Simulation summary

orthorhombic V5Mn6Si(010) surface (space group Cmmm), thickness t = 18.0 Å
functional: PBEsol
remark: doubtful
density of states within about 0.2 eV of the Fermi energy: 0.732 states/eV per atom
electron spin polarization in an energy window around E_F: -8.63 %
largest on-site spin moment: 1.261 μ_B

cubic TaNbW2(110) surface (space group Fm-3m), thickness t = 4.5 Å
functional: r2SCAN
density of states within about 0.2 eV of the Fermi energy: 1.232 states/eV per atom

orthorhombic Ti5TaCo6(010) surface (space group Cmmm), thickness t = 18.8 Å
functional: r2SCAN
remark: doubtful
density of states within about 0.2 eV of the Fermi energy: 0.665 states/eV per atom
electron spin polarization in an energy window around E_F: 56.74 %
largest on-site spin moment: 1.431 μ_B

Sr4In2Ga, (10-11) film, about 14 Å thick (on the ordered crystal's own axes), with La for the outermost Sr
functional: r2SCAN
density of states within about 0.2 eV of the Fermi energy: 0.884 states/eV per atom

quaternary Heusler MnRhCoSn (space group F-43m), (110) surface, 8.6 Å film
functional: LDA
density of states within about 0.2 eV of the Fermi energy: 0.729 states/eV per atom
electron spin polarization in an energy window around E_F: 14.35 %
largest on-site spin moment: 3.821 μ_B

monoclinic PtCu2Al(010) surface (space group C2/m), thickness t = 5.5 Å
functional: LDA
density of states within about 0.2 eV of the Fermi energy: 0.475 states/eV per atom

La2Pt6Zn, thin film exposing the (0001) face, slab thickness of about 12 Å, indexed in the ordered cell, Pt atoms nearest the surface replaced with Pd
functional: r2SCAN
density of states within about 0.2 eV of the Fermi energy: 0.190 states/eV per atom

monoclinic Y2ZnSn(010) surface (space group P21/m), thickness t = 8.4 Å
functional: r2SCAN+D3(BJ)-ATM
density of states within about 0.2 eV of the Fermi energy: 0.866 states/eV per atom

Y2InP (space group R-3m), (11-20) surface, 7.7 Å film
functional: HISS
density of states within about 0.2 eV of the Fermi energy: 0.407 states/eV per atom

tetragonal Hf5Te4(110) surface (space group I4/m), thickness t = 15.0 Å
functional: HSE03
density of states within about 0.2 eV of the Fermi energy: 0.454 states/eV per atom

AgIn8 (space group I4/mmm), (100) surface, 4.9 Å film
functional: HSE06
remark: doubtful
density of states within about 0.2 eV of the Fermi energy: 0.675 states/eV per atom

hexagonal Zr2Se (space group P63/mmc)
functional: LDA
density of states within about 0.2 eV of the Fermi energy: 0.545 states/eV per atom

rhombohedral InCrO2(11-20) surface (space group R-3m), thickness t = 4.5 Å
functional: LDA
density of states within about 0.2 eV of the Fermi energy: 0.493 states/eV per atom
electron spin polarization in an energy window around E_F: 80.20 %
largest on-site spin moment: 3.003 μ_B

orthorhombic IrSi(110) surface, thickness t = 9.8 Å
functional: SOGGA
density of states within about 0.2 eV of the Fermi energy: 0.394 states/eV per atom

tetragonal CuFeSb (space group P4/nmm)
functional: r2SCAN
density of states within about 0.2 eV of the Fermi energy: 0.389 states/eV per atom
electron spin polarization in an energy window around E_F: -21.28 %
largest on-site spin moment: 2.826 μ_B
observed: ordered moment = 1.5 μB (for Fe, neutron powder diffraction)

TiNbSi4 (space group C2/m), (100) surface, 6.8 Å film
functional: HSE06
density of states within about 0.2 eV of the Fermi energy: 0.402 states/eV per atom

rhombohedral Ta2Mo3(0001) surface (space group R-3m), thickness t = 9.3 Å
functional: HSE12s
density of states within about 0.2 eV of the Fermi energy: 0.844 states/eV per atom

monoclinic Ti4TaAl5(110) surface (space group P2/m), thickness t = 7.7 Å
functional: r2SCAN+SOC
density of states within about 0.2 eV of the Fermi energy: 0.848 states/eV per atom

orthorhombic Fe2CoNi3(010) surface (space group Cmmm), thickness t = 15.7 Å
functional: r2SCAN+rVV10
density of states within about 0.2 eV of the Fermi energy: 0.653 states/eV per atom
electron spin polarization in an energy window around E_F: -56.57 %
largest on-site spin moment: 3.260 μ_B

Ag2Sn (space group I4/mmm), (100) surface, 7.3 Å film
functional: r2SCAN
density of states within about 0.2 eV of the Fermi energy: 0.384 states/eV per atom

trigonal Ca2Ni3CuSi2 (space group P3m1)
functional: r2SCAN
density of states within about 0.2 eV of the Fermi energy: 0.478 states/eV per atom

WIrCo2, thin film exposing the (010) face, ~9 Å thick ({10-10} of the parent hexagonal lattice), outermost Ir replaced by Rh
functional: SOGGA
density of states within about 0.2 eV of the Fermi energy: 1.097 states/eV per atom
electron spin polarization in an energy window around E_F: -4.67 %
largest on-site spin moment: 0.617 μ_B

L21 ZrNi2Sn(110) surface, thickness t = 6.6 Å
functional: HSE06
density of states within about 0.2 eV of the Fermi energy: 0.458 states/eV per atom

tetragonal BaZn2AlGe(100) surface (space group I4mm), thickness t = 13.3 Å
functional: HISS+SOC
density of states within about 0.2 eV of the Fermi energy: 0.301 states/eV per atom

rhombohedral Ta2W5 (space group R-3m)
functional: LDA
density of states within about 0.2 eV of the Fermi energy: 0.383 states/eV per atom

Sc2SbBi (space group Pbcm), (010) surface, 10.8 Å film
functional: v2-sregTM
density of states within about 0.2 eV of the Fermi energy: 0.185 states/eV per atom

orthorhombic Hf6CoPd2(010) surface (space group Amm2), thickness t = 6.9 Å
functional: PBEsol
density of states within about 0.2 eV of the Fermi energy: 1.052 states/eV per atom

HfZr2Ga2 (space group P4/mbm)
functional: v2-sregTM
density of states within about 0.2 eV of the Fermi energy: 1.132 states/eV per atom

HfSbSe4 (space group C2/m), sheet, 2 layers
functional: r2SCAN-L
density of states within about 0.2 eV of the Fermi energy: 0.342 states/eV per atom

trigonal HfZrNb2N4 (space group P3m1)
functional: r2SCAN+D3(BJ)-ATM
density of states within about 0.2 eV of the Fermi energy: 0.267 states/eV per atom

TiCoSn (space group P63/mmc)
functional: r2SCAN+rVV10
density of states within about 0.2 eV of the Fermi energy: 0.774 states/eV per atom

HfTiNi2, thin film exposing the (11-20) face, ~8 Å thick, indexed on the ordered crystal's axes
functional: optB88-vdW
density of states within about 0.2 eV of the Fermi energy: 0.970 states/eV per atom